Calculated properties

PBE gives LaHg2 [P6/mmm] an average DOS within approximately ±0.2 eV of the Fermi level of 0.661 states/eV per atom, an intraband plasma frequency ω<sub>p</sub> (isotropic average) of 5.069 eV, an intraband plasma frequency ω<sub>p</sub> (E ∥ ab) of 4.349 eV, a c-axis Drude plasma frequency of 6.265 eV, a (ρλ)_avg over directions of 12.05 10⁻¹⁶ Ω m² and an in-plane ρλ product of 16.76 10⁻¹⁶ Ω m².
PET-MAD-S 1.6 (machine-learned potential) predicts that SrPd<sub>2</sub>As<sub>2</sub> [I4/mmm, tetragonal] (P = 8 GPa) (remark: without LO-TO splitting) has an ω<sub>max</sub>(Γ) of 249 cm^-1.
r²SCAN+D3(BJ) gives Ba<sub>2</sub>AuSbS<sub>4</sub> [Pmmm, orthorhombic] (P = 1 GPa) an average volume per atom of 28 Å³ per atom.
GFN1-xTB (tight binding) predicts that SnSi<sub>5</sub>Ge<sub>6</sub> [Cm, monoclinic] has a harmonic average of the effective mass of holes over crystal directions of 0.163 mₑ.
r²SCAN+SOC predicts that Mo<sub>3</sub>CrN<sub>4</sub> [P-6m2, hexagonal] ((0001)-plane biaxial strain: +0.8%) has an average DOS within approximately ±0.2 eV of the Fermi level of 0.516 states/eV per atom, a strain energy of 2.695 meV/atom and an average in-plane normal stress (+ tensile, − compressive) of 5.462 GPa.
PET-OMat-S (machine-learned potential) predicts that TaMnP [P4/nmm, tetragonal] has a G<sub>VRH</sub> of 104.0 GPa, a VRH Young's modulus of 268.8 GPa, an elastic stiffness constant C<sub>11</sub> of 313.6 GPa, an elastic stiffness constant C<sub>12</sub> of 214.3 GPa, an elastic stiffness constant C<sub>13</sub> of 124.0 GPa and an elastic stiffness constant C<sub>33</sub> of 392.5 GPa.
r2SCAN gives NaLaZr<sub>2</sub>O<sub>6</sub> [I-42m, tetragonal] a ρ<sub>calc</sub> of 5.391 g/cm3, a mean nearest-neighbour (NN) spacing of 2.182 angstrom, a lattice parameter a of 5.701 angstrom, a lattice parameter c of 8.346 angstrom and an average Zr-site bond length (6 nearest neighbors) of 2.091 angstrom.
Experiment gives TaB2 (P6/mmm) a volume of 8.90 Å³/atom (diffraction). PET-OMAD-S (machine-learned potential) gives AlB2-type TaB<sub>2</sub> [P6/mmm, hexagonal] an average volume per atom of 9 Å³ per atom.
HSE06 predicts that KBiRu2O6 [Imm2] has a net magnetization of 0.4 μB/atom.
PET-MAD-S 1.6 (machine-learned potential) predicts that HfSiC<sub>2</sub> [P3m1, trigonal] (remark: without LO-TO splitting) has an ω<sub>max</sub>(Γ) of 911 cm^-1.
PBE predicts that a 2D form of In<sub>2</sub>Ga<sub>2</sub>SSe<sub>3</sub> (remark: doubtful) has a harmonic average of the effective mass of holes over crystal directions of 3.084 mₑ.
r2SCAN predicts that Mg2Cd6S3Se5 [Cm] (+1% biaxial strain in the (001) plane) has a maximum distance from S to its first-shell neighbors of 2.586 angstrom and a strain along the (001) plane normal of -1.166 %.
optB86b-vdW gives a 2D form of WTiMoS<sub>6</sub> (uniaxial strain of +1% in the sheet plane, transverse to the shortest primitive vector) an ionization energy of 6.3 eV.
MACE-MPA-0+D3(BJ) (machine-learned potential) gives wurtzite MgO [P63mc] (-0.8% uniaxial strain along [1-100]) a strain energy of 0.294 meV/atom and a stress along the uniaxial loading direction (positive for tension) of -1.004 GPa.
PBEsol predicts that Cs<sub>2</sub>SnF<sub>6</sub> [Fm-3m, cubic] has a G<sub>VRH</sub> of 5.65 GPa, a VRH Young's modulus of 14.96 GPa, an elastic stiffness constant C<sub>11</sub> of 21.84 GPa, an elastic stiffness constant C<sub>12</sub> of 10.24 GPa and an elastic stiffness constant C<sub>44</sub> of 5.55 GPa.
PBE gives HfZrNb<sub>3</sub>CN<sub>4</sub> [Imm2, orthorhombic] ((001)-plane biaxial strain: -2%) an average DOS within approximately ±0.2 eV of the Fermi level of 0.388 states/eV per atom, a strain energy of 13.90 meV/atom and an average in-plane normal stress (+ tensile, − compressive) of -9.630 GPa.
In the lab, unstrained SnSe2 (P-3m1) shows a = 3.811, c = 6.137 Å (powder X-ray diffraction). In the lab, unstrained SnSe2 (trigonal, P-3m1) shows a density of 6.01 g/cm³. PBE+D3(BJ) predicts that 1T-SnSe2 [P-3m1] (-0.75% uniaxial strain along [0001]) has a lattice parameter a of 3.846 angstrom, a lattice parameter c of 5.962 angstrom, a ρ<sub>calc</sub> of 6.015 g/cm3, a mean nearest-neighbour (NN) spacing of 2.732 angstrom, a shortest bond length from Se to its first coordination sphere of 2.732 angstrom and a maximum distance from Se to its first-shell neighbors of 2.732 angstrom.
PBE0@PBE gives a sheet of Ga3Se2S a calculated energy band gap of 3.7 eV.
PBEsol predicts that MnFePt<sub>6</sub> [P4/mmm, tetragonal] ((100) in-plane biaxial strain of +1.5%, no out-of-plane cell relaxation) has a calculated energy band gap of 0.0 eV.
PBE+U predicts that Co<sub>2</sub>BiAsO<sub>6</sub> [Cmcm, orthorhombic] has an average volume per atom of 14 Å³ per atom.
PBE gives CoPtFe [I4mm, tetragonal] (remark: doubtful) a lattice parameter c of 10.20 angstrom.
PBE gives CaOsO<sub>2</sub>S [P4/mmm, tetragonal] an average volume per atom of 16 Å³ per atom.
SevenNet-0+D3(BJ) (machine-learned potential) gives TaNbP<sub>2</sub> [Imm2, orthorhombic] (remark: without LO-TO splitting) an ω<sub>max</sub>(Γ) of 340 cm^-1.
PET-MAD-S 1.6 (machine-learned potential) predicts that Sn<sub>4</sub>SiGe<sub>3</sub> [P3m1, trigonal] ((0001)-plane biaxial strain: -1.5%) has a strain energy of 4.548 meV/atom and an average in-plane normal stress (+ tensile, − compressive) of -1.726 GPa.
PBE gives a 2D form of BiSbSTe<sub>2</sub> (remark: doubtful) an E<sub>vac</sub> − E<sub>CBM</sub> of 5.4 eV.
PBEsol predicts that NbW<sub>2</sub>Mo<sub>2</sub>Si<sub>10</sub> [Fmmm, orthorhombic] ((100)-plane biaxial strain: +1.6%) has a maximum distance from Mo to its first-shell neighbors of 2.686 angstrom and a strain along the (100) plane normal of -0.526 %.
PBEsol gives MgCoF<sub>4</sub> [Cmmm, orthorhombic] a Debye temperature derived from elastic moduli of 491.8 K.
PBE predicts that CdZnTe<sub>2</sub> [P3m1, trigonal] has an average volume per atom of 33 Å³ per atom.
PBEsol predicts that a 2D form of MoSeTe (remark: doubtful) has an E<sub>vac</sub> − E<sub>CBM</sub> of 3.5 eV.
SevenNet-l3i5 (machine-learned potential) predicts that Mn6AlSi [Pm-3] has a formation enthalpy of -0.3 eV/atom.
PBE+D2 predicts that ScGe2SbTe5 [P3m1] (-1% uniaxial strain along [11-20]) (remark: doubtful) has a m<sub>e</sub>* of 0.17 mₑ.
LDA gives GeBi<sub>2</sub>Sb<sub>2</sub>Se<sub>7</sub> [P3m1, trigonal] ((0001)-plane biaxial strain: +0.5%) an average volume per atom of 26 Å³ per atom.